Compound, Space group, System, Method, Remark, Result, experiment
Ga3AlN4, P3m1, "C substituting for N (site 3 of 4), 1 in 16", PBEsol, -, lattice parameter a 3.164 Å; c-axis lattice parameter 10.35 Å; average nearest-neighbor distance at the 4-coordinate dopant site 1.957 Å; ΔV_atom/V_atom 0.670 %, -
trigonal TaWSSe₃, "P3m1, trigonal", -, PBE+D3(BJ), -, lattice parameter a 3.323 Å; c-axis lattice parameter 12.52 Å, -
barium metal-I, -, -, PBEsol, -, lattice parameter a 4.881 Å; crystallographic density D_x 3.922 g/cc; average nearest-neighbour interatomic distance 4.227 Å; avg. distance from Ba to its 8 NNs 4.227 Å, "a = 5.02 Å (bcc), density 3.65 g/cm³ (293 K)"
beta-GaSe, P63/mmc, "C substituting for Ga, 1 in 16", r²SCAN+D3(BJ), -, lattice parameter a 3.737 Å; c-axis lattice parameter 15.97 Å; average nearest-neighbor distance at the 4-coordinate dopant site 2.117 Å; ΔV_atom/V_atom -2.271 %, -
SrFe2P4O14, P-1, "Mn substituting for Fe (site 2 of 2), 1 in 4", PBE, not the ground state, lattice parameter a 4.901 Å; lattice constant b 7.202 Å; c-axis lattice parameter 8.065 Å; average nearest-neighbor distance at the 6-coordinate dopant site 2.062 Å; ΔV_atom/V_atom 0.062 %, -
tolbachite (cupric chloride), "C2/m, monoclinic", -, r²SCAN+D3(BJ), "doubtful: a missing or small moment may come from starting with too little spin, or none", lattice parameter a 6.823 Å; lattice constant b 3.259 Å; c-axis lattice parameter 6.497 Å; crystallographic density D_x 3.589 g/cc; average nearest-neighbour interatomic distance 2.263 Å; lattice angle β of the conventional cell 120.6 degrees, "a = 6.897, b = 3.296, c = 6.816 Å (monoclinic layered, 293 K, x-ray powder diffraction, on the paper's own axes), density 3.4 g/cm³ (monoclinic, 298 K)"
HfZrN2, C2/m, -, PBE, -, lattice parameter a 10.70 Å; lattice constant b 3.226 Å; c-axis lattice parameter 5.605 Å; lattice angle β of the conventional cell 100.1 degrees, -
trigonal CoSO, "P3m1, trigonal", -, rev-vdW-DF2, -, lattice parameter a 3.022 Å; c-axis lattice parameter 4.503 Å, -
orthorhombic CoNi₂Al₂, "Imm2, orthorhombic", -, PBE, -, lattice parameter a 2.679 Å; lattice constant b 3.522 Å; c-axis lattice parameter 12.78 Å; crystallographic density D_x 6.343 g/cc; average nearest-neighbour interatomic distance 2.416 Å; minimum interatomic distance 2.377 Å, -
LiNbF6, R-3, "Ru substituting for Nb, 1 in 4", PBEsol, -, lattice parameter a 5.336 Å; c-axis lattice parameter 13.56 Å; average nearest-neighbor distance at the 6-coordinate dopant site 1.871 Å; ΔV_atom/V_atom -6.038 %, -
trigonal Cd₃S₂Se, "P3m1, trigonal", "As-for-Se substitution (site 2 of 2), substitution level 1/6", PBEsol, -, lattice parameter a 4.170 Å; c-axis lattice parameter 20.62 Å; average nearest-neighbor distance at the 4-coordinate dopant site 2.578 Å; ΔV_atom/V_atom -0.140 %, -
orthorhombic Li₂PdO₂, "Immm, orthorhombic", "N-for-O substitution, x_N = 4.17%", PBE, -, lattice parameter a 3.024 Å; lattice constant b 3.799 Å; c-axis lattice parameter 9.287 Å; average nearest-neighbor distance at the 6-coordinate dopant site 2.059 Å; ΔV_atom/V_atom 0.362 %, -
orthorhombic TaTi₃Si₄, "Pmmm, orthorhombic", "As-for-Si substitution (site 2 of 2), x_As = 12.5%", PBE, -, lattice parameter a 3.597 Å; lattice constant b 4.550 Å; c-axis lattice parameter 7.484 Å; average nearest-neighbor distance at the 12-coordinate dopant site 2.830 Å; ΔV_atom/V_atom 1.984 %, -
orthorhombic RuCuAl₁₂, "Amm2, orthorhombic", -, r2SCAN, "doubtful: the k-mesh, or the interpolation on it, may be too coarse", lattice parameter a 8.831 Å; lattice constant b 7.543 Å; c-axis lattice parameter 6.521 Å, -
monoclinic ordered MgZnSi₀.₅Ge₀.₅S₄, "C2/m, monoclinic", "Sb-for-Ge substitution, substitution level 1/4", r2SCAN, -, lattice parameter a 12.60 Å; lattice constant b 7.259 Å; c-axis lattice parameter 7.262 Å; average nearest-neighbor distance at the 6-coordinate dopant site 2.607 Å; ΔV_atom/V_atom 1.137 %, -
Sn2GeSiO8, C2/m, -, LDA, -, lattice parameter a 8.994 Å; lattice constant b 5.985 Å; c-axis lattice parameter 4.519 Å, -
monoclinic potassium niobium oxide (KNbO₃), "Pm, monoclinic", "W-for-Nb substitution, +2.25% biaxial strain in the (001) plane, 1/6 doping", LDA, doubtful, lattice parameter a 3.889 Å, -
trigonal GaBP₂, "P3m1, trigonal", "Mg-for-Ga substitution, substitution level 1/9", PBEsol, -, lattice parameter a 3.467 Å; c-axis lattice parameter 5.984 Å; average nearest-neighbor distance at the 4-coordinate dopant site 2.362 Å; ΔV_atom/V_atom 0.095 %, -
orthorhombic Au₃In, "Fmmm, orthorhombic", -, PBEsol, -, lattice parameter a 5.798 Å; lattice constant b 5.824 Å; c-axis lattice parameter 8.481 Å; crystallographic density D_x 16.37 g/cc; average nearest-neighbour interatomic distance 2.899 Å; avg. distance from Au to its 12 NNs 2.937 Å, -
MgHgGeSe4, C2, -, PBE, -, lattice parameter a 8.222 Å; lattice constant b 11.41 Å; c-axis lattice parameter 5.815 Å; crystallographic density D_x 5.277 g/cc; average nearest-neighbour interatomic distance 2.483 Å; avg. distance from Hg to its 4 NNs 2.728 Å, -
orthorhombic ordered Hf₀.₂₅Zr₀.₇₅O₂, "Amm2, orthorhombic", "Y-for-Zr substitution (site 1 of 2), substitution level 1/6", PBE, -, lattice parameter a 3.672 Å; lattice constant b 7.299 Å; c-axis lattice parameter 10.49 Å; average nearest-neighbor distance at the 4-coordinate dopant site 2.283 Å; ΔV_atom/V_atom 1.998 %, -
trigonal ordered Zr₀.₅Ti₀.₅SSe, "P3̄m1, trigonal", -, PBE+D3(BJ), -, lattice parameter a 3.561 Å; c-axis lattice parameter 11.60 Å, -
antifluorite Li2Te, Fm-3m, "As substituting for Te, 12.5% As", PBEsol, -, lattice parameter a 6.391 Å; average nearest-neighbor distance at the 8-coordinate dopant site 2.648 Å; ΔV_atom/V_atom -2.625 %, -
Sn2Si3Ge5, Cm, "Bi substituting for Si (site 1 of 2), 1 in 9", r2SCAN, -, lattice parameter a 7.122 Å; lattice constant b 20.59 Å; c-axis lattice parameter 4.147 Å; average nearest-neighbor distance at the 4-coordinate dopant site 2.741 Å; ΔV_atom/V_atom 3.714 %, -
monoclinic SnPtS₂Se₂, "Pm, monoclinic", -, PBE+D3(BJ), -, lattice parameter a 5.339 Å; lattice constant b 3.725 Å; c-axis lattice parameter 6.408 Å; crystallographic density D_x 6.983 g/cc; average nearest-neighbour interatomic distance 2.483 Å; lattice angle β of the conventional cell 90.85 degrees, -
cubic LuFe₂, "Fd3̄m, cubic", -, PBEsol, -, lattice parameter a 7.004 Å, a = 7.217 Å (MgCu2 type)
orthorhombic Ru₂Pt, "Immm, orthorhombic", "Pd-for-Ru substitution, substitution level 1/18", PBE, -, lattice parameter a 2.730 Å; lattice constant b 3.837 Å; c-axis lattice parameter 8.268 Å; average nearest-neighbor distance at the 12-coordinate dopant site 2.763 Å; ΔV_atom/V_atom 0.302 %, -
tetragonal ordered In₀.₅Al₀.₅P, "P4̄m2, tetragonal", -, r2SCAN, -, lattice parameter a 4.016 Å; c-axis lattice parameter 11.38 Å, -
trigonal ordered HfSe₁.₅Te₀.₅, "P3m1, trigonal", "S-for-Se substitution (site 1 of 3), substitution level 1/12", PBE+D3(BJ), -, lattice parameter a 3.658 Å; c-axis lattice parameter 13.04 Å; average nearest-neighbor distance at the 3-coordinate dopant site 2.567 Å; ΔV_atom/V_atom -0.610 %, -
anatase-type iridium dioxide, -, -, r2SCAN, -, lattice parameter a 3.886 Å; c-axis lattice parameter 9.577 Å; crystallographic density D_x 10.30 g/cc; average nearest-neighbour interatomic distance 1.977 Å; minimum interatomic distance 1.977 Å, "IrO2 (tetragonal, P42/mnm): density 11.7 g/cm³ (298 K)"
monoclinic ordered PdTe₀.₅Se₁.₅, "P2₁, monoclinic", -, PBE, -, lattice parameter a 6.075 Å; lattice constant b 5.878 Å; c-axis lattice parameter 8.636 Å, -
tetragonal Hf₂TiC₃, "I4/mmm, tetragonal", "N-for-C substitution (next to 5 Hf and 1 Ti), substitution level 1/15", r2SCAN, -, lattice parameter a 3.217 Å; c-axis lattice parameter 13.61 Å; average nearest-neighbor distance at the 6-coordinate dopant site 2.284 Å; ΔV_atom/V_atom -0.428 %, -